Simulation summary

According to WC, Ti$_{2}$HfN$_{3}$ (I4/mmm) (remark: doubtful: it includes the strain energy of another functional's geometry) has a ΔH$_{f}$ of -1.86 eV per atom.
According to PBEsol, VTiHf$_{2}$O$_{8}$ (Cm) (+2.4% isotropic strain within the (001) plane) has a maximum local spin moment of 0.969 μB and an average in-plane stress (σ$_{xx}$ + σ$_{yy}$)/2 (tensile > 0) of 5.690 GPa.
According to r2SCAN+rVV10, Sc$_{4}$GeTe$_{7}$ (P$\bar{3}$m1) has a computed band-gap energy of 0.67 eV.
According to r2SCAN, D019 V3Sn (P63/mmc) (at 2 GPa) has a computed band-gap energy of 0.00 eV. In experiments on V3Sn (A15, Pm-3n) at ambient pressure, the band gap is 0 eV (a metal, no gap).
According to revPBE, SrCaVO4 (I4mm) (-0.8% uniaxial strain along [001]) has a computed band-gap energy of 0.00 eV.
At the PBE level, AlGa$_{2}$As$_{3}$ (Imm2) (+1.6% strain applied along the [010] axis) shows a softest optical mode frequency at q = 0 (negative if unstable) of 75.74 cm-1.
According to RPBE, Sr3MgNb2O9 (P-3m1) (+0.5% uniaxial strain along [11-20]) (remark: doubtful) has a direction-averaged hole mass m$_{h}$ (harmonic mean) of 1.303 m_0.
According to LDA (VWN), GeBi$_{3}$SbTe$_{7}$ (P3m1) (at 2 GPa) (remark: doubtful: the gap is so narrow that the bands may be inverted) has a CBM effective mass of 0.09 m_0.
According to PBE, TiHfSr$_{2}$O$_{6}$ (P4/m) has a softest optical mode frequency at q = 0 (negative if unstable) of -264.7 cm-1.
According to HSE06@PBE, rutile magnesium fluoride (+1.6% biaxial strain parallel to (001), zero out-of-plane strain) has a computed direct gap E$_{g}$,dir of 8.928 eV. Experimentally, unstrained MgF2 (P42/mnm) has a band gap of 12.4 eV (reflectance).
At the PET-OMAD-S (machine-learned potential) level, Cd3SSeTe (Cm) shows an average volume per atom of 28.8 Å³ per atom.
At the PBE level, Ag$_{2}$IBr (P4/mmm) (remark: doubtful) shows a N(E) within ~0.2 eV of E$_{F}$ of 0.050 states/eV per atom.
At the PET-OMat-S (machine-learned potential) level, Co5Ru3 (P-6m2) shows an average volume per atom of 12.2 Å³ per atom.
According to PET-OMAD-S (machine-learned potential), zinc silicon nitride (P3m1) (at 1.5 GPa) has a softest optical mode frequency at q = 0 (negative if unstable) of 173.4 cm-1.
At the HSEsol level, Al$_{2}$ScLaO$_{6}$ (I$\bar{4}$2m) (at 1.5 GPa) shows a computed direct gap E$_{g}$,dir of 4.612 eV.
According to rVV10, iron(III) bromide (R$\bar{3}$) (-1.2% isotropic strain within the (0001) plane) has an average volume per atom of 26.6 Å³ per atom.
At the r2SCAN level, a two-dimensional crystal of tungsten vanadium sulfide WVS4 (under an in-plane biaxial strain of -3%) shows a vacuum work function of 5.92 eV.
According to PBE+D3(BJ), In$_{2}$SeS (P$\bar{6}$m2) has a direction-averaged hole mass m$_{h}$ (harmonic mean) of 0.179 m_0, a Hill-averaged shear modulus G$_{H}$ of 15.08 GPa, a VRH-averaged elastic modulus E of 38.44 GPa, an elastic stiffness constant C$_{11}$ of 68.02 GPa and an elastic stiffness constant C$_{12}$ of 22.92 GPa.
At the PBE level, PdNi (P$\bar{3}$m1) (-2.25% strain applied along the [1$\bar{1}$00] axis) shows an average transverse strain of 0.829 %.
According to PBE, monoclinic CoGe (C2/m) has a N(E) within ~0.2 eV of E$_{F}$ of 0.533 states/eV per atom.
At the PBEsol level, Al$_{4}$Sb$_{3}$Bi (Pmm2) shows an average volume per atom of 30.0 Å³ per atom.
According to AM05, TaZr$_{3}$C$_{4}$ (Pm$\bar{3}$m) has an average volume per atom of 12.2 Å³ per atom.
According to PBE, Al$_{2}$GaInN$_{4}$ (P3m1) (+2% strain applied along the [0001] axis) has an E$_{strained}$ − E$_{unstrained}$ of 4.587 meV per atom and a stress along the uniaxial loading direction (positive for tension) of 6.155 GPa.
At the PBE level, Zn2SSe (Pmn21) shows a softest optical mode frequency at q = 0 (negative if unstable) of 62.70 cm-1.